{"formula": "Ba3SrAg4Se6", "sg": "Cm", "case": "-1% biaxial strain in the (100) plane", "xc": "DFT-PBEsol", "remark": "without LO-TO splitting", "highest Γ-point phonon frequency [cm⁻¹]": 178}
{"formula": "cuprite Cu2O", "case": "shear strain of +4.5% between the [110] and [001] directions", "experimental value": "unstrained Cu2O (cuprite, Pn-3m): highest zone-centre phonon 605 cm⁻¹ (single crystal, infrared reflectance with Kramers-Kronig transformation)", "xc": "SOGGA", "remark": "without LO-TO splitting", "highest Γ-point phonon frequency [cm⁻¹]": 667}
{"formula": "Br2 Cl6 I3 Sb1", "sg": "P-1, No. 2", "case": "under an applied pressure of 3 GPa", "xc": "rVV10", "remark": "without LO-TO splitting", "highest Γ-point phonon frequency [cm⁻¹]": 336}
{"formula": "PbP (lead phosphide)", "sg": "C2/m, No. 12", "xc": "r2SCAN+rVV10", "remark": "without LO-TO splitting", "highest Γ-point phonon frequency [cm⁻¹]": 466}
{"formula": "AuCrO2", "sg": "P63/mmc", "xc": "HISS", "remark": "not the ground state; without LO-TO splitting", "highest Γ-point phonon frequency [cm⁻¹]": 740}
{"formula": "C4 Si3 Ti1", "sg": "P3m1, No. 156", "xc": "PET-OMat-S (machine-learned potential)", "remark": "without LO-TO splitting", "highest Γ-point phonon frequency [cm⁻¹]": 835}
{"formula": "ordered Ba0.5Ca0.5Mg", "sg": "P4/mmm, No. 123", "case": "lattice fixed to that of BaSrMg2", "xc": "DFT-HSE06", "remark": "without LO-TO splitting", "highest Γ-point phonon frequency [cm⁻¹]": 155}
{"formula": "Al3 As3 Ga2 P2", "sg": "R3m, No. 160", "xc": "DFT-r2SCAN", "remark": "without LO-TO splitting", "highest Γ-point phonon frequency [cm⁻¹]": 444}
{"formula": "GeTe2", "sg": "Fdd2", "case": "+3% biaxial strain in the (001) plane, other dimensions held", "xc": "PET-OMat-S+D3(BJ) (machine-learned potential)", "remark": "without LO-TO splitting", "highest Γ-point phonon frequency [cm⁻¹]": 246}
{"formula": "15R-ZnS", "case": "+1.6% (0001) biaxial strain", "experimental value": "unstrained ZnS (F-43m): highest zone-centre phonon 277 cm⁻¹ (Raman scattering at room temperature)", "xc": "DFT-r2SCAN", "remark": "without LO-TO splitting", "highest Γ-point phonon frequency [cm⁻¹]": 335}
{"formula": "In5PAs4", "sg": "I-4", "xc": "GFN1-xTB (tight binding)", "remark": "without LO-TO splitting", "highest Γ-point phonon frequency [cm⁻¹]": 326}
{"formula": "La3NiAg2", "sg": "P4/mmm", "case": "on the lattice of Y3NiAg2", "xc": "DFT-PBEsol", "remark": "without LO-TO splitting", "highest Γ-point phonon frequency [cm⁻¹]": 145}
{"formula": "Hg1 In1 P1 Te1", "sg": "R3m, No. 160", "xc": "DFT-r2SCAN", "remark": "without LO-TO splitting", "highest Γ-point phonon frequency [cm⁻¹]": 292}
{"formula": "AuCuGaAl intermetallic", "sg": "Cmme, No. 67", "xc": "PET-OMat-S (machine-learned potential)", "remark": "without LO-TO splitting", "highest Γ-point phonon frequency [cm⁻¹]": 305}
{"formula": "In3AlAs2Sb2", "sg": "P3m1", "case": "-1% uniaxial strain along [0001]", "xc": "DFT-r2SCAN", "remark": "without LO-TO splitting", "highest Γ-point phonon frequency [cm⁻¹]": 341}
{"formula": "Ag3AuSe2 (silver gold selenide)", "sg": "R32, No. 155", "case": "uniaxially strained by -1% along [11-20]", "xc": "DFT-PBEsol", "remark": "without LO-TO splitting", "highest Γ-point phonon frequency [cm⁻¹]": 200}